Calculations on trigonal CsGeBiBr6 (P312) with DFT-r2SCAN yield a calculated smallest direct gap of 3.105 eV. Calculations on the (001) surface of ScSe2 (C2/m) (20.9 Å film) with TASK yield a calculated smallest direct gap of 1.751 eV. Calculations on the tetragonal AgZn2GaO4 (100) surface (I-42m) (4.8 Å film) with DFT-HSE06 yield a calculated smallest direct gap of 2.252 eV. With r2SCAN+D3(BJ), we obtain for a 2D sheet of monoclinic Hf4ZrS4Se6 (Cm) (1 layer) a calculated smallest direct gap of 1.056 eV. With HISS, we obtain for the (010) surface of RaMg2S3 (Immm) (7.8 Å film) a calculated smallest direct gap of 3.233 eV. Calculations on the rhombohedral Cs4BeP2 (11-20) surface (R-3m) (12.0 Å film) with HLE17 yield a calculated smallest direct gap of 0.960 eV. With DFT-r2SCAN, we obtain for a thin film exposing the (001) face of Lu2ZrO5 (about 11 Å thick (on the ordered crystal's own axes), with Y for the outermost Lu) a calculated smallest direct gap of 3.581 eV. With DFT-HSE06, we obtain for the monoclinic SrTlO2Br (010) surface (P21/m) (6.5 Å film) a calculated smallest direct gap of 3.497 eV. With DFT-HSE06, we obtain for the trigonal InGa3P3Sb (11-20) surface (P3m1) (8.1 Å film) a calculated smallest direct gap of 2.028 eV. Calculations on orthorhombic BaSrCdPBi (Cmc21) with HISS yield a calculated smallest direct gap of 0.792 eV. Calculations on the (100) surface of CdZn4SSe4 (I-4m2) (4.0 Å film) with DFT-HSE06 yield a calculated smallest direct gap of 3.044 eV. With DFT-r2SCAN, we obtain for the cubic Cs2KIrF6 (110) surface (Fm-3m) (12.8 Å film) a calculated smallest direct gap of 2.636 eV. Calculations on the monoclinic CdZn2O3 (010) surface (Cc) (10.1 Å film) with HISS yield a calculated smallest direct gap of 2.879 eV. With HISS, we obtain for the monoclinic Pb6Se5 (010) surface (C2/m) (12.6 Å film) a calculated smallest direct gap of 0.666 eV. Calculations on the (110) surface of NaSrAs (F-43m) (15.1 Å film) with optB88-vdW yield a calculated smallest direct gap of 0.998 eV. Calculations on hexagonal NaBeSb (P63/mmc) with r2SCAN+D4 yield a calculated smallest direct gap of 1.927 eV. With DFT-HSE06, we obtain for the (100) surface of CsBr2 (I4/mmm) (12.2 Å film) a calculated smallest direct gap of 2.584 eV. Experiment gives bulk CaF2 (Fm-3m) a smallest direct gap of 12.1 eV (far-UV reflectance). Calculations on the cubic CaF2 (311) surface (Fm-3m) (9.8 Å film) with HSEsol yield a calculated smallest direct gap of 7.842 eV. With r2SCAN+D3(BJ), we obtain for a 2D sheet of rhombohedral CaPS3 (R-3) (1 layer) a calculated smallest direct gap of 3.237 eV. Calculations on the hexagonal Ca3STe2 (10-10) surface (P63/mmc) (3.7 Å film) with DFT-r2SCAN yield a calculated smallest direct gap of 1.121 eV. Calculations on the rhombohedral CdIn4Sb4S (11-20) surface (R3m) (4.5 Å film) with DFT (LDA) yield a calculated smallest direct gap of 1.423 eV. Calculations on the (010) surface of Li3AlGa2O6 (Cm) (9.2 Å film) with DFT-HSE06 yield a calculated smallest direct gap of 3.572 eV. With DFT-HSE06, we obtain for the (100) surface of Ag3AsS4 (I-42m) (14.1 Å film) a calculated smallest direct gap of 2.050 eV. Calculations on tetragonal In2GeS (I-42d) with SCAN (remark: doubtful: the gap is so narrow that the bands may be crossed or inverted) yield a calculated smallest direct gap of 0.106 eV. Calculations on hexagonal BaCdOS (P63mc) with r2SCAN+D3(BJ) yield a calculated smallest direct gap of 2.450 eV. Calculations on the (110) surface of La2NSeF (C2/m) (7.6 Å film) with DFT-HSE06 (remark: doubtful: the cells may differ in a second way, such as a distortion that only some of them made, so their differences needn't come from the stated change) yield a calculated smallest direct gap of 2.770 eV. Calculations on cubic Ba2OsH6 (Fm-3m) with DFT-HSE06 yield a calculated smallest direct gap of 3.422 eV. Calculations on the monoclinic CaZnAs (010) surface (C2/m) (10.5 Å film) with HSE12s yield a calculated smallest direct gap of 1.016 eV. In the lab, bulk ScVO4 (I41/amd) shows an optical gap of 3.49 eV (77 K, lowest band of the luminescence excitation spectrum). Calculations on the scheelite-type ScVO4 (101) surface (I41/a) (13.2 Å film) with HISS yield a calculated smallest direct gap of 5.001 eV. Calculations on monoclinic CaLa2ZrO6 (P21/c) with DFT-HSE06 yield a calculated smallest direct gap of 6.195 eV. With DFT (LDA), we obtain for the cubic AgSbTe2 (110) surface (Fd-3m) (6.0 Å film) a calculated smallest direct gap of 0.687 eV. With WC, we obtain for antifluorite Li2S (Fm-3m) a calculated smallest direct gap of 4.176 eV.